Computed values

| Compound | Space group | Case | Theory | Remark | Volume [Å³/atom] | observed |
|---|---|---|---|---|---|---|
| AlRuLa₂O₆ | No. 225 | - | PBEsol | doubtful | 11.4 | - |
| Cu₃ScSe₃ | No. 148 | +3% biaxial strain parallel to (0001) | PET-OMAD-S (machine-learned potential) | - | 18.5 | - |
| Hf3ZrO8 | I-42m | -3% uniaxial strain along [001] | PBEsol | - | 10.6 | - |
| PdYKO₃ | No. 44 | - | PET-OMAD-S (machine-learned potential) | - | 13.7 | - |
| NbAlB4 | Pmmm | -1.2% biaxial strain in the (100) plane | PBE | - | 8.7 | - |
| Au₂LiNa | No. 123 | P = 2 GPa | PBEsol | - | 16.2 | - |
| AgPO₃ | No. 227 | - | PBEsol | - | 9.7 | AgPO3 (P21/c): volume = 13.11 Å³/atom (diffraction) |
| Hg₂SSe | No. 156 | -3% biaxial strain parallel to (0001) | SevenNet-0 (machine-learned potential) | - | 28.0 | - |
| TiO₂-II | - | -1% [001] uniaxial strain | GFN1-xTB (tight binding) | - | 9.1 | unstrained TiO2 (P42/mnm): volume = 10.39 Å³/atom (diffraction) |
| β-PbCsI₃ | - | -1% biaxial strain parallel to (001) | PET-MAD-S 1.6+D3(BJ) (machine-learned potential) | - | 47.3 | unstrained PbCsI3 (Pnma): volume = 44.39 Å³/atom (293 K, diffraction) |
| NiAs-type SnCu | P63/mmc | +0.5% uniaxial strain along [0001] | PBEsol | - | 18.3 | unstrained SnCu (P63/mmc): volume = 19.33 Å³/atom (diffraction) |
| Sn₈AuAg | No. 21 | - | PBEsol | - | 24.9 | - |
| Ni | Fm-3m | - | PBE | - | 10.9 | volume = 10.94 Å³/atom (293 K, diffraction) |
| TiSiO₄ | No. 51 | - | PBE+U | - | 20.9 | - |
| Mg2HgZnO4 | P4/mmm | - | MACE-MPA-0 (machine-learned potential) | - | 11.5 | - |
| MgN₂ | No. 139 | - | PBE+D3(BJ) | - | 9.7 | - |
| HgCd₄Te₅ | No. 160 | - | Stillinger-Weber (force field) | - | 33.9 | - |
| SrZn2Ge2 | I4/mmm | -2% uniaxial strain along [100] | r²SCAN | - | 20.1 | - |
| HfSc₂O₅ | No. 36 | -1.2% [100] uniaxial strain | WC | - | 13.2 | - |
| rhombohedral BiFeO3 | R3c | -1% uniaxial strain along [1-100] | CHGNet 0.3.0 (machine-learned potential) | - | 12.8 | unstrained BiFeO3 (R3c): volume = 12.46 Å³/atom (298 K, diffraction) |
| beta-PbF₂ | - | - | PBE | - | 18.0 | volume = 18.02 Å³/atom (diffraction) |
| W₂CdMgO₈ | No. 3 | +3.6% [001] uniaxial strain | PET-MAD-S 1.6+D3(BJ) (machine-learned potential) | - | 11.7 | - |
| W2Se3Te | Imm2 | Imm2 order with 29% unlike pairs | optB88-vdW | - | 23.0 | - |
| CsBrF₆ | No. 148 | -0.75% [0001] uniaxial strain | PBEsol | - | 18.2 | unstrained CsBrF6 (R-3): volume = 17.48 Å³/atom (diffraction) |
| Zr₂HfGeO₈ | No. 82 | -1% biaxial strain parallel to (001) | MACE-MPA-0 (machine-learned potential) | - | 11.1 | - |
| Al₃Ru₂Ta₃ | No. 25 | - | revTPSS | - | 15.4 | - |
| Ni₂ScSi₂ | No. 139 | - | PBEsol | - | 13.6 | - |
| rhombohedral SbI₃ | No. 148 | P = 2 GPa | PET-MAD-S 1.6+D3(BJ) (machine-learned potential) | - | 36.5 | SbI3 (R-3) at ambient pressure: volume = 42.20 Å³/atom (diffraction) |
| Nb₃W | No. 166 | - | PBE | - | 17.4 | - |
| HfSe2 | P21/c | -2% biaxial strain in the (100) plane | PBE | - | 23.1 | - |
| Fe2PtNi9 | P4/mmm | - | MACE-MPA-0 (machine-learned potential) | - | 11.5 | - |
| In₆P₅As | No. 8 | - | r²SCAN | - | 26.2 | - |